Calculations on the O_i^0 defect in SrCuO6I (P312) (pure-element reservoirs, 27-atom supercell) with HSE (remark: doubtful: two programs disagree under PBEsol) yield a formation energy of 1.54 eV.

Calculations on the v_Te^0 defect in Cs2PdTe2 (Pbam) (supercell size: 30 atoms) with r²SCAN yield a mean outward shift of the defect site's first shell of neighbours of 0.075 Å and a largest shift of a host atom of 0.130 Å.

Calculations on the In_Ir^0 defect in Mg3Ir2RhIn3 (P-62m) (supercell size: 27 atoms) with r²SCAN yield a mean outward shift of the defect site's first shell of neighbours of 0.110 Å and a largest shift of a host atom of 0.198 Å.

In the lab, Gd2CuO4 (I4/mmm) shows a volume of 12.85 Å³/atom (diffraction). Calculations on gadolinium cuprate (I4/mmm) with r²SCAN yield a volume of 12.8 Å³/atom.

With optPBE-vdW, we obtain for Mg3Y3PdCuAl (P3) a density of states within about 0.4 eV of the Fermi level of 0.751 states/eV per atom.

With HSE, we obtain for Y2AuIn8 (P4/mmm) a density of states within about 0.4 eV of the Fermi level of 0.356 states/eV per atom.

With MACE-MPA-0 (machine-learned potential), we obtain for ordered Rb4PtAs1.5P0.5 (Cm) a bulk modulus of 14 GPa.

Calculations on MgNi6P4 (P-6m2) with LAK yield a density of states within about 0.4 eV of the Fermi level of 0.474 states/eV per atom.

Calculations on lead hafnate (1 1 0) (C2/m) (film 7.5 angstroms in thickness) with r²SCAN yield an ionization energy of 5.44 eV.

Calculations on a neutral Co-on-B antisite (site 1 of 2) in MgScCo4B4 (P4/mmm) (40-atom cell, from the pure elements) with GGA-PBEsol yield a formation energy of 1.86 eV.

Calculations on the Ar_i^0 defect in ordered ZrTiGe0.5Si0.5 (P4mm) (supercell size: 24 atoms) with GGA-PBEsol yield a density of states within about 0.4 eV of the Fermi level of 0.697 states/eV per atom.

With r²SCAN, we obtain for the Cu_i^0 defect in AgTlS (Pnma) (supercell size: 24 atoms) a largest shift of a host atom of 0.435 Å.

With GGA-PBEsol, we obtain for Ta12RhAuSb2 (Pmm2) a density of states within about 0.4 eV of the Fermi level of 0.825 states/eV per atom and an energy of mixing from Ta6RhSb and Ta6AuSb in the P-4m2 structure of -1.798 meV/atom.

With GGA-PBEsol, we obtain for Nb5Te (0 1 0) (Cmmm) (film 6.9 angstroms in thickness) a surface energy of 2.99 J/m2.

With r²SCAN, we obtain for B substituting for Zn (site 2 of 4) in Zn4S3Se (Pmc21) (1 in 16) a lattice constant a of 3.841 Å, a lattice constant b of 6.664 Å, a lattice constant c of 12.41 Å, a mean distance from the doped site to its 4 nearest neighbours of 2.010 Å and a change in volume per atom of -2.389 %.

With GGA-PBEsol, we obtain for the v_Ge^0 defect (site 3 of 4) in Y3Mn2Ge7 (P2/m) (supercell size: 24 atoms) a density of states within about 0.4 eV of the Fermi level of 0.642 states/eV per atom, a spin polarisation near the Fermi level of -5.70 %, a net spin moment of the cell of 2.142 μB and a largest spin moment on one atom of 1.587 μB.